nickeline (NiAs) in P63/mmc, started as P63/mmc
functional: PBE
cell volume per atom: 15 A^3/atom
experiment: volume 14.07 Å³/atom (diffraction)

Cr5FeSe3Te3 in P3m1
functional: PET-OMat-S (machine-learned potential)
cell volume per atom: 21 A^3/atom

trigonal ordered ZnS0.5Se0.5 in P3m1, under biaxial strain of +0.5% in the (0001) plane
functional: PET-OMAD-S (machine-learned potential)
cell volume per atom: 21 A^3/atom

orthorhombic ordered PbZr0.5Ti0.5O3 in Pmm2, under biaxial strain of -1.6% in the (001) plane
functional: PBEsol
cell volume per atom: 14 A^3/atom

HfTi3Nb2N6 in P4/mmm
functional: PBEsol
cell volume per atom: 10 A^3/atom

ThCr2Si2-type Co2BaAs2
functional: PBE
cell volume per atom: 20 A^3/atom

tetragonal CrTaO4 (chromium(III) tantalate) in I41md, under biaxial strain of +1.6% in the (110) plane
functional: CHGNet 0.3.0 (machine-learned potential)
cell volume per atom: 11 A^3/atom

trigonal K4SbTaO6 in P3, uniaxially strained by -1.5% along [0001]
functional: SevenNet-l3i5+D3(BJ) (machine-learned potential)
cell volume per atom: 17 A^3/atom

C15 Al2Lu
functional: PBEsol+D3(BJ)
cell volume per atom: 18 A^3/atom

rhombohedral ordered Hg0.5Zn0.5Te in R3m
functional: PET-OMAD-S (machine-learned potential)
cell volume per atom: 31 A^3/atom

HfGe2SiO8 in Cmm2
functional: r2SCAN
cell volume per atom: 10 A^3/atom

rhombohedral Sn4P3 (tetratin triphosphide) in R-3m
functional: rev-vdW-DF2
cell volume per atom: 25 A^3/atom

cubic SnAuAg2 in Fm-3m
functional: SevenNet-0 (machine-learned potential)
cell volume per atom: 20 A^3/atom

monoclinic Ga2In4P3As3 in Cm, uniaxially strained by -2% along [001]
functional: PBEsol
cell volume per atom: 25 A^3/atom

monoclinic ZrHf5CN5 in Cm, uniaxially strained by -1.6% along [001]
functional: PET-OMat-S (machine-learned potential)
cell volume per atom: 12 A^3/atom

tetragonal ZnCd2Te3 in I-4m2
functional: PW91
cell volume per atom: 34 A^3/atom

cubic perovskite cesium cadmium trichloride
functional: PW91
cell volume per atom: 30 A^3/atom
experiment: volume 28.12 Å³/atom (diffraction)

anti-CdCl2-type dicesium oxide, under biaxial strain of -1.2% in the (0001) plane
functional: r2SCAN+D3(BJ)
cell volume per atom: 32 A^3/atom
experiment: unstrained Cs2O (R-3m): volume 33.10 Å³/atom (diffraction)

EuPd2Ge2 in P4/nmm, at 12 GPa
functional: PBE
cell volume per atom: 18 A^3/atom

Zr5SiN8 in I-4
functional: PBEsol
cell volume per atom: 13 A^3/atom

monoclinic ZrHf2C3 in P21/m
functional: r2SCAN
cell volume per atom: 13 A^3/atom

cubic Sb (elemental antimony) in Pm-3m, under an applied pressure of 0.5 GPa
functional: RPBE
cell volume per atom: 31 A^3/atom
experiment: Sb (Pm-3m) at ambient pressure: volume 31.55 Å³/atom (diffraction)

RuPtNiSi6 in Imm2
functional: PBEsol
cell volume per atom: 15 A^3/atom

cubic Ga4O in P-43m
functional: rev-vdW-DF2
cell volume per atom: 18 A^3/atom